DFT results

C6H2Cl2O4 (space group P21/c, #14); r²SCAN+D3(BJ) (remark: without LO-TO splitting); ω_max(Γ): 3291 cm^-1
Cr1 Na2 O4 (space group R-3, #148), (0001) biaxial strain, ε_∥ = +1%, ε_⊥ = 0; LDA; strain energy E_s: 0.871 meV per atom; mean in-plane stress (negative in compression): 0.895 GPa
C1 Hf2 Pd1 (space group Cmcm, #63); PBEsol; near-Fermi-level density of states (DOS, window half-width ≈ 0.2 eV): 0.561 states/eV per atom
InAlO3 (space group R3c), -2% biaxial strain in the (10-10) plane; PBEsol; cell volume per atom: 9.9 A^3/atom
Al2 Cu3 Nb1 Ru2 (space group P3m1, #156); r2SCAN; near-Fermi-level density of states (DOS, window half-width ≈ 0.2 eV): 0.383 states/eV per atom
As1 Ga10 N8 P1 (space group C222, #21); r2SCAN; mass density: 5.801 g/cm3; mean NN distance: 2.015 Å; a: 4.735 Å; b: 23.37 Å; c-axis length: 4.735 Å; mean first-shell distance at the Ga site: 1.986 Å
C7H8P4Te (space group P21, #4); DD-RSH-CAM; computed energy band gap: 1.10 eV
Ag6 Au1 Pt1 Sc4 (space group I4mm, #107); PBEsol; near-Fermi-level density of states (DOS, window half-width ≈ 0.4 eV): 0.421 states/eV per atom
C1 P2 Si1 (space group Pmn21, #31); rev-vdW-DF2; near-Fermi-level density of states (DOS, window half-width ≈ 0.2 eV): 0.093 states/eV per atom
Cs1 Ga1 Te2 (space group Ama2, #40), [100]–[001] shear strain: +0.75%; optB88-vdW; effective mass of electrons: 0.73 m_e
Ni3Zn (space group I4/mmm); MS1; magnetization M: 0.40 μB/atom
Ge1 Li10 P2 S12 (space group P42mc, #105); HSE06; computed energy band gap: 3.16 eV
NaZnCdInS4 (space group P1); MACE-MPA-0 (machine-learned potential); cell volume per atom: 25.1 A^3/atom
C10H6As4O4 (space group Fmmm, #69), +2.4% (001) biaxial strain; rVV10; cell volume per atom: 15.5 A^3/atom
Al1 Co3 Mo2 (space group P4/mmm, #123), with the lattice vectors of Ti3Mo2Al; MGGAC; near-Fermi-level density of states (DOS, window half-width ≈ 0.2 eV): 0.574 states/eV per atom; spin polarisation in the vicinity of the Fermi level: 31.42 %; highest spin moment of any atom: 1.966 μ_B
TiCoPtZn (space group F-43m); LDA (remark: not the ground state); formation energy: -0.57 eV atom⁻¹
Cu9 In1 Sn2 (space group P-6m2, #187); PET-OMat-S (machine-learned potential); cell volume per atom: 15.5 A^3/atom
Al8Pb (space group I4/mmm), on the lattice of Al8Ge; r²SCAN+rVV10; near-Fermi-level density of states (DOS, window half-width ≈ 0.2 eV): 0.383 states/eV per atom
rhombohedral graphite (C) (space group R-3m), +2.4% uniaxial strain along [1-100]; LDA; strain energy E_s: 15.70 meV per atom; longitudinal stress in uniaxial tension (+) or compression (−): 24.12 GPa
Cu3 O4 Sr1 (space group Pm-3n, #223); SevenNet-l3i5 (machine-learned potential); shear modulus (VRH average): 54.48 GPa; E_VRH: 145.5 GPa; elastic stiffness c11: 212.9 GPa; elastic stiffness c12: 114.2 GPa; elastic stiffness c44: 58.18 GPa; ν_VRH: 0.335
C10H10O2S2 (space group C2/c), -1.5% biaxial strain in the (010) plane; r²SCAN+rVV10 (remark: doubtful); reciprocal of the direction-averaged inverse hole effective mass: 3.552 m_e
Bi1 Nb1 O4 (space group Cmc21, #36), under uniaxial strain of +2% in the [100] direction; LAK; computed lowest direct band-gap energy E_dir: 3.279 eV [experimental value: unstrained Bi1 Nb1 O4 (P-1): band gap 3.36 eV (powder, diffuse reflectance)]
Co8 Ir1 (space group I4/mmm, #139); SevenNet-0 (machine-learned potential); cell volume per atom: 11.2 A^3/atom
Ba2 O8 Pb4 Ti1 (space group I4/mmm, #139); DD-r²SCANH; threshold energy for strong absorption (10 per micrometer): 2.788 eV; reflectance R at λ = 589 nm: 22.44 %; refractive index at a wavelength of 589 nm: 2.794; Im(ñ) at 589 nm: 0.124; refractive index at a wavelength of 193 nm: 1.913; Im(ñ) at 193 nm: 1.331
ordered In0.6Ga0.4As0.4Sb0.6 (space group Cm, #8); HSE06; computed lowest direct band-gap energy E_dir: 0.181 eV
Sr3HfZrO7 (space group I4mm), on the lattice of Sr3HfTiO7; r2SCAN; effective mass of electrons: 0.52 m_e
Pt2 Se6 Sn1 (space group C2/m, #12); r²SCAN+rVV10; cell volume per atom: 23.6 A^3/atom
zinc-blende BeSe, (111) biaxial strain, ε_∥ = -3%, ε_⊥ = 0; r2SCAN; reciprocal of the direction-averaged inverse hole effective mass: 0.361 m_e; strain energy E_s: 21.83 meV per atom; mean in-plane stress (negative in compression): -7.116 GPa
Ag1 In4 Ni2 (space group R-3m, #166); PBEsol; K_0: 86 GPa
Sc1 V2 (space group P6/mmm, #191), (0001) biaxial strain, ε_∥ = +3%, ε_⊥ = 0; PBEsol; near-Fermi-level density of states (DOS, window half-width ≈ 0.2 eV): 1.072 states/eV per atom; Fermi velocity averaged over the Fermi surface: 2.583 10⁵ m/s; strain energy E_s: 25.82 meV per atom; mean in-plane stress (negative in compression): 8.322 GPa
Al1 Rh1 Ta4 (space group I422, #97); r2SCAN (remark: without LO-TO splitting); ω_max(Γ): 432 cm^-1
F3 P1 S1 (space group Pmn21, #31), pressurized to 8 GPa; HSE06+D3; computed energy band gap: 6.19 eV